Simulation summary

## Mn₆YGe₆ (P6/mmm)
DFT (r2SCAN) results
max. atomic moment: 2.46 Bohr magnetons
saturation magnetization: 0.00 T
magnitude of the spin polarization at the Fermi level: 0.00 %
ferromagnetic stabilization energy relative to the lowest competing magnetic order: -18 meV per magnetic atom
measured: ordered moment = 1.98 μB (for Mn, 2 K, neutron diffraction)

## Gd3Cu3Sb4 (I-43d)
DFT (r2SCAN) results
remark: the magnetic order is undecided
max. atomic moment: 7.06 Bohr magnetons
saturation magnetization: 0.37 T
ferromagnetic stabilization energy relative to the lowest competing magnetic order: -8 meV per magnetic atom

## beta-VTeO₄ (P2₁/c)
DFT (r2SCAN) results
remark: the magnetic order is undecided
max. atomic moment: 0.69 Bohr magnetons
saturation magnetization: 0.14 T
ferromagnetic stabilization energy relative to the lowest competing magnetic order: 0.0 meV per magnetic atom

## V12CoGa3 (Pmmm)
DFT (r2SCAN) results
max. atomic moment: 0.61 Bohr magnetons
saturation magnetization: 0.00 T
magnitude of the spin polarization at the Fermi level: 0.00 %
ferromagnetic stabilization energy relative to the lowest competing magnetic order: -5 meV per magnetic atom

## Ti₃Li₂O₆ (Fdd2)
r2SCAN+U results
max. atomic moment: 0.64 Bohr magnetons
saturation magnetization: 0.21 T
ferromagnetic stabilization energy relative to the lowest competing magnetic order: 5 meV per magnetic atom

## FeSi-type chromium monosilicide
DFT (r2SCAN) results
remark: the magnetic order is undecided
max. atomic moment: 2.04 Bohr magnetons
saturation magnetization: 0.28 T
magnitude of the spin polarization at the Fermi level: 6 %
ferromagnetic stabilization energy relative to the lowest competing magnetic order: -21 meV per magnetic atom

## Cr₈O₂₁ (P1̄)
r2SCAN+U results
max. atomic moment: 2.27 Bohr magnetons
saturation magnetization: 0.00 T
ferromagnetic stabilization energy relative to the lowest competing magnetic order: -15 meV per magnetic atom

## Fe₄O₅ (I4/m)
r2SCAN+U results
max. atomic moment: 3.70 Bohr magnetons
saturation magnetization: 0.00 T
ferromagnetic stabilization energy relative to the lowest competing magnetic order: -89 meV per magnetic atom

## Pt₃GdSi (P4mm)
r2SCAN+rVV10 results
remark: the magnetic order is undecided
max. atomic moment: 7.04 Bohr magnetons
saturation magnetization: 0.00 T
magnitude of the spin polarization at the Fermi level: 0.00 %
ferromagnetic stabilization energy relative to the lowest competing magnetic order: -2 meV per magnetic atom

## Y₄As₃ (R3̄m)
r2SCAN+D4 results
max. atomic moment: 0.06 Bohr magnetons
saturation magnetization: 0.00 T
magnitude of the spin polarization at the Fermi level: 0.00 %
ferromagnetic stabilization energy relative to the lowest competing magnetic order: -5 meV per magnetic atom

## Ce₅Si₃ (I4/mcm)
DFT (r2SCAN) results
max. atomic moment: 1.17 Bohr magnetons
saturation magnetization: 0.40 T
magnitude of the spin polarization at the Fermi level: 25 %
ferromagnetic stabilization energy relative to the lowest competing magnetic order: 27 meV per magnetic atom

## ZnNi₁₂Fe₃ (Im3̄m)
DFT (r2SCAN) results
max. atomic moment: 3.16 Bohr magnetons
saturation magnetization: 1.15 T
magnitude of the spin polarization at the Fermi level: 36 %
ferromagnetic stabilization energy relative to the lowest competing magnetic order: 71 meV per magnetic atom

## RaCuPO₄F (P2₁2₁2₁)
r2SCAN+U results
remark: the magnetic order is undecided
max. atomic moment: 0.76 Bohr magnetons
saturation magnetization: 0.11 T
ferromagnetic stabilization energy relative to the lowest competing magnetic order: 0.0 meV per magnetic atom

## Co₂CaF₆ (P3̄1m)
r2SCAN+U results
remark: the magnetic order is undecided
max. atomic moment: 2.65 Bohr magnetons
saturation magnetization: 0.59 T
ferromagnetic stabilization energy relative to the lowest competing magnetic order: 0.0 meV per magnetic atom

## V₃NbO₈ (Cm)
hybrid DFT (HSE06) results
max. atomic moment: 1.44 Bohr magnetons
saturation magnetization: 0.00 T
ferromagnetic stabilization energy relative to the lowest competing magnetic order: -8 meV per magnetic atom

## Fe3Si2O8 (P21/c)
DFT (r2SCAN) results
max. atomic moment: 3.79 Bohr magnetons
saturation magnetization: 0.00 T
ferromagnetic stabilization energy relative to the lowest competing magnetic order: -83 meV per magnetic atom